{"compound": "K6CoS4", "space_group": "P63mc", "system": "(10-10) face, outermost layer K, subsurface 2 K, from the bulk band edges", "method": "r2SCAN+rVV10", "IP [eV]": 2.2}
{"compound": "CaTa2O6", "space_group": "Pnma", "system": "(2 0 1) face, outermost layer 2 O, subsurface 2 O and Ca, from the bulk band edges", "method": "HSE06 hybrid DFT", "IP [eV]": 7.5}
{"compound": "AlVMoO7", "space_group": "Pnma", "system": "(0 1 0) face, outermost layer half a layer of O, subsurface half a layer of O, AlVMoO3, 2 O, 2 O and AlVMoO3, from the bulk band edges", "method": "HSE06 hybrid DFT", "IP [eV]": 9.6}
{"compound": "GaSi3C3N", "space_group": "Pm", "system": "(10-1) surface, ending in C over Si, from the bulk band edges", "method": "HSE06 hybrid DFT", "IP [eV]": 6.8}
{"compound": "NZP-type BaZr4(PO4)6", "system": "(0001) face, outermost layer Zr, subsurface 3 O, from the bulk band edges", "method": "r2SCAN meta-GGA", "IP [eV]": 8.6}
{"compound": "Sr3CuRhO6", "space_group": "C2/c", "system": "(010) surface, ending in Sr2O2 over Sr, from the bulk band edges", "method": "HSE06 hybrid DFT", "IP [eV]": 3.7}
{"compound": "beta-Ge3N4", "space_group": "P63/m", "system": "(0001) surface, ending in Ge3N4 over Ge3N4, from the bulk band edges", "method": "HSE06 hybrid DFT", "IP [eV]": 6.8}
{"compound": "Sr2Ti2As2OF2", "space_group": "I4/mmm", "system": "(1 0 1) face, outermost layer F, subsurface Sr, from the bulk band edges", "method": "r2SCAN meta-GGA", "IP [eV]": 2.3}
{"compound": "Cu2GaAlTe4", "space_group": "I-4", "system": "(001) surface, ending in Cu (out of CuGa) over 2 Te, from the bulk band edges", "method": "HSE06 hybrid DFT", "IP [eV]": 6.1}
{"compound": "C14H20CuN4O12Zn", "space_group": "P-1", "system": "(-1 1 1) face, outermost layer H, subsurface H, O, H2O2, H and C2H, from the bulk band edges", "method": "HSE06 hybrid DFT", "IP [eV]": 5.7}
{"compound": "C2H10CdCl4N2", "space_group": "P21/c", "system": "(1 0 0) face, outermost layer H, subsurface 2 H, from the bulk band edges", "method": "HSE06 hybrid DFT", "IP [eV]": 6.9}
{"compound": "β-MoSi2", "space_group": "P6222", "system": "(10-11) face, outermost layer 2 Si, subsurface Si, from the bulk band edges", "method": "r2SCAN meta-GGA", "IP [eV]": 4.7}
{"compound": "Ga2Se5", "space_group": "C2/m", "system": "(1 0 -1) face, outermost layer half a layer of Se, subsurface Se and Se, from the bulk band edges", "method": "HSE06 hybrid DFT", "IP [eV]": 5.7}
{"compound": "Tl6SCl4", "space_group": "P4/mnc", "system": "(101) surface, ending in Cl over Tl, from the bulk band edges", "method": "r2SCAN+rVV10", "IP [eV]": 4.9}
{"compound": "YAl3Cl12", "space_group": "P3112", "system": "(10-12) face, outermost layer Cl, subsurface Cl and 2 Cl, from the bulk band edges", "method": "r2SCAN+rVV10", "IP [eV]": 8.2}
{"compound": "MgCdSn2P4", "space_group": "I-4", "system": "(1 0 1) face, outermost layer half a layer of P, subsurface Cd, P and Sn, from the bulk band edges", "method": "HSE06 hybrid DFT", "IP [eV]": 5.3}
{"compound": "Na3SbO4", "space_group": "P2/c", "system": "(0 1 1) face, outermost layer O, subsurface 2 Na, from the bulk band edges", "method": "HSE06 hybrid DFT", "IP [eV]": 6.0}
{"compound": "Dy2Cu(SO4)2(TeO3)2", "space_group": "P-1", "system": "(0 0 1) face, outermost layer Dy, subsurface O, from the bulk band edges", "method": "r2SCAN meta-GGA", "remark": "4f levels left out", "IP [eV]": 6.6}
{"compound": "Zr2SeS3", "space_group": "Pmn21", "system": "(0 0 1) face, outermost layer 2 S, subsurface 2 Zr, from the bulk band edges", "measured": "ZrS1.5Se0.5 (alloy, P-3m1): ionisation energy = 6.74 eV ((001) face, photoemission threshold)", "method": "HSE06 hybrid DFT", "IP [eV]": 6.5}
{"compound": "Cs3NaMo2O8", "space_group": "P-3m1", "system": "(11-20) face, outermost layer 2 O, subsurface Cs3NaMo2O4, from the bulk band edges", "method": "HSE06 hybrid DFT", "IP [eV]": 7.7}
{"compound": "BaMoO3(SeO3)", "space_group": "P21/c", "system": "(010) surface, ending in half a plane of O over O, Mo, half a plane of O and Se, from the bulk band edges", "method": "r2SCAN meta-GGA", "IP [eV]": 8.0}
{"compound": "CaBi2PdO6", "space_group": "R3", "system": "(01-12) surface, ending in 2 O over Ca, from the bulk band edges", "method": "r2SCAN meta-GGA", "IP [eV]": 4.1}
{"compound": "Ag2InGaTe2Se2", "space_group": "C2", "system": "(2 0 -1) face, outermost layer AgInTe2, subsurface AgGaSe2, from the bulk band edges", "method": "r2SCAN+rVV10", "IP [eV]": 5.4}
{"compound": "BaAl(BO3)F2", "space_group": "P-62c", "system": "(10-10) face, outermost layer half a layer of Ba, subsurface O, from the bulk band edges", "method": "r2SCAN meta-GGA", "IP [eV]": 6.2}
{"compound": "3C-SiC", "space_group": "F-43m", "system": "(1 1 0) face, outermost layer SiC, subsurface SiC, from the bulk band edges", "measured": "SiC (cubic, F-43m): ionisation energy = 7 eV (photoemission threshold)", "method": "r2SCAN meta-GGA", "IP [eV]": 6.2}
{"compound": "NaLa6OsI12", "space_group": "R-3", "system": "(10-11) face, outermost layer half a layer of Na, subsurface I, from the bulk band edges", "method": "r2SCAN+rVV10", "IP [eV]": 4.0}
{"compound": "C2H8Br3CuNO", "space_group": "P-1", "system": "(0 1 1) face, outermost layer 2 H, subsurface 2 H and C, from the bulk band edges", "method": "r2SCAN+rVV10", "IP [eV]": 5.7}
{"compound": "Sr2Cu3O4Cl2", "space_group": "I4/mmm", "system": "(0 0 1) face, outermost layer half a layer of Cl, subsurface Sr, from the bulk band edges", "method": "r2SCAN meta-GGA", "IP [eV]": 5.0}
{"compound": "W2O2(PO4)(P2O7)", "space_group": "P-1", "system": "(0 0 1) face, outermost layer O, subsurface O and WO2, from the bulk band edges", "method": "r2SCAN+U", "IP [eV]": 7.8}
{"compound": "berthierite (FeSb2S4)", "space_group": "Pnma", "system": "(0 0 1) face, outermost layer S, subsurface S and Fe, from the bulk band edges", "method": "r2SCAN meta-GGA", "IP [eV]": 5.5}
{"compound": "anti-K2NiF4-type Sr4P2O", "system": "(1 0 1) face, outermost layer half a layer of SrO, subsurface Sr, from the bulk band edges", "method": "HSE06 hybrid DFT", "IP [eV]": 2.7}
{"compound": "Al2Te2Se", "space_group": "Imm2", "system": "(110) surface, ending in Te over Al, from the bulk band edges", "method": "r2SCAN+rVV10", "IP [eV]": 6.0}